With GGA-PBEsol, we obtain for SnSi2 (P6/mmm, hexagonal) (P = 3 GPa) a theoretical density of 5.231 g cm⁻³, a ⟨dNN⟩ of 2.621 Å and a shortest Sn–X distance (X any atom) of 3.031 Å.

Calculations on PbMgSeTe (R3m, rhombohedral) with MACE-MPA-0 (machine-learned potential) yield a bulk modulus K of 42 GPa.

With DFT-LDA, we obtain for InGaPAs (R3m, rhombohedral) (-1.5% biaxial strain parallel to (0001)) an elastic strain energy of 5.001 meV atom⁻¹ and an average of the two in-plane principal stresses (tension taken as positive) of -2.268 GPa.

With GGA-PBEsol, we obtain for Fe3CoPt2 (P3m1) (remark: doubtful: the run may have ended in a false, metastable or unconverged electronic or spin state) an electronic density of states near the Fermi level (within about 0.2 eV) of 1.657 states/eV per atom, a near-EF spin polarization of -10.05 % and a maximum atom-resolved spin moment of 2.714 μ_B.

Calculations on SnSi2CGe2 (P3m1, trigonal) with GGA-PBEsol yield an E_f of 0.46 eV per atom.

Calculations on a sheet of PtO2 with r²SCAN+rVV10 yield an electron affinity χ of 5.31 eV.

Calculations on MnZn3Fe8O16 (P-4m2, tetragonal) with PBE+U yield a volume of 11.2 Å3/atom.

Calculations on PdFe2CoNi8 (P4/mmm, tetragonal) with revPBE yield a net spin moment of 1.10 μB/atom.

With PET-OMat-S (machine-learned potential), we obtain for Au4PdIn2Sn (Pmm2, orthorhombic) (remark: without LO-TO splitting) an ω_max(Γ) of 152 cm^-1.

Calculations on Sr2TiSnO6 (P4/mmm, tetragonal) with rigid-ion Morse (force field) yield a volume of 12.8 Å3/atom.

Calculations on Mn2CoAuGe2 (P-6m2) with GGA-PBEsol (remark: not the ground state) yield an E_f of 0.07 eV per atom.

Calculations on CrPtSe4 (P2/m, monoclinic) with rev-vdW-DF2 yield a net spin moment of 0.42 μB/atom.

With PET-OMAD-S (machine-learned potential), we obtain for Zr2TiMoN4 (I-4m2, tetragonal) (-2% biaxial strain parallel to (001)) an elastic strain energy of 18.97 meV atom⁻¹ and an average of the two in-plane principal stresses (tension taken as positive) of -14.79 GPa.

With vdW-DF-C09, we obtain for BaPbSn2O6 (Amm2, orthorhombic) (-0.8% biaxial strain parallel to (001)) a volume of 14.1 Å3/atom.

Calculations on GeBi3SbTe7 (P3m1, trigonal) with HSE06@PBE (remark: doubtful: the step to a band edge, which was taken from another method's bands, may not hold here) yield a calculated lowest direct band-gap energy E_dir of 0.530 eV.

With BLYP, we obtain for AlGaN2 (P3m1, trigonal) (-3% biaxial strain parallel to (11-20)) an elastic strain energy of 24.28 meV atom⁻¹ and an average of the two in-plane principal stresses (tension taken as positive) of -11.33 GPa.

Calculations on IrPtGeSi (Pm, monoclinic) (+1% biaxial strain parallel to (010)) with GGA-PBE yield a longest Ge bond length in the first coordination shell of 2.960 Å and an out-of-plane strain ε⊥ for the (010) orientation of -1.029 %.

Calculations on a sheet of Al2SeS with GGA-PBE (remark: doubtful) yield an electron affinity χ of 3.99 eV.

Calculations on anatase titanium dioxide (I4_1/amd, tetragonal) (-2% biaxial strain parallel to (100)) with r²SCAN yield a lowest zone-center optical phonon frequency (negative if imaginary) of 117.3 cm^-1.

With r²SCAN, we obtain for Al3PAs2 (P3m1, trigonal) (remark: doubtful: it includes the strain energy of another functional's geometry) an E_f of -0.67 eV per atom.

Calculations on Sn3Sb4 (P6_3/m, hexagonal) (P = 1.5 GPa) with GGA-PBEsol (remark: doubtful: the cell's symmetry or starting geometry may have kept it from a lower structure) yield an a-axis lattice constant of 10.29 Å, a c lattice constant of 4.171 Å, a theoretical density of 7.317 g cm⁻³, a ⟨dNN⟩ of 3.092 Å, a shortest center-to-vertex distance in the Sn coordination polyhedron of 3.107 Å and a longest Sn bond length in the first coordination shell of 3.190 Å.

With PET-OMat-S (machine-learned potential), we obtain for KLi2CuS2 (P-6m2, hexagonal) a volume of 18.6 Å3/atom.

With GGA-PBE, we obtain for Sr2OSe (R-3m, rhombohedral) a hole conductivity effective mass (directional harmonic mean) of 0.532 m_e.

Calculations on LaB6 (Pm-3m) with PET-MAD-S 1.6 (machine-learned potential) yield a volume of 10.4 Å3/atom. As measured, it has a volume of 10.26 Å³/atom (diffraction).

Calculations on 3R-NbSe2 (R3m) (-3% biaxial strain in the (0001) plane) with PBE+D3(BJ) yield an electronic density of states near the Fermi level (within about 0.2 eV) of 0.819 states/eV per atom, a ⟨vF⟩ of 2.660 10⁵ m/s, an elastic strain energy of 24.65 meV atom⁻¹ and an average of the two in-plane principal stresses (tension taken as positive) of -6.341 GPa.

With GGA-PBEsol, we obtain for MnCoPtNi (Pmm2, orthorhombic) a net spin moment of 1.49 μB/atom.

With PBE+D3(BJ), we obtain for SnPtS2Se2 (P-3m1, trigonal) an electronic density of states near the Fermi level (within about 0.2 eV) of 0.114 states/eV per atom.

Calculations on CuRu2P2I2 (F-43m, cubic) (uniaxially strained by +1% along [111]) with GGA-PBE yield an electronic density of states near the Fermi level (within about 0.4 eV) of 0.441 states/eV per atom and an elastic strain energy of 0.528 meV atom⁻¹.

Calculations on CoPt2NiGe4 (Pm, monoclinic) (uniaxially strained by -1.6% along [100]) with GGA-PBEsol yield an electronic density of states near the Fermi level (within about 0.2 eV) of 0.378 states/eV per atom, an elastic strain energy of 1.826 meV atom⁻¹ and a uniaxial stress (tension positive) of -2.379 GPa.

With DFT-LDA, we obtain for In3GaSbP3 (R3m, rhombohedral) (-1.5% biaxial strain parallel to (0001)) an a-axis lattice constant of 8.175 Å, a c lattice constant of 10.34 Å, a theoretical density of 5.236 g cm⁻³, a ⟨dNN⟩ of 2.456 Å, a shortest center-to-vertex distance in the Sb coordination polyhedron of 2.572 Å and a longest Sb bond length in the first coordination shell of 2.690 Å.

Calculations on NaIn3 (Pm-3m) with WC+SOC yield a calculated energy band gap of 0.00 eV.

Calculations on V2WTiO8 (Pm, monoclinic) with GGA-PBE yield an electronic density of states near the Fermi level (within about 0.4 eV) of 0.388 states/eV per atom and a near-EF spin polarization of 69.21 %.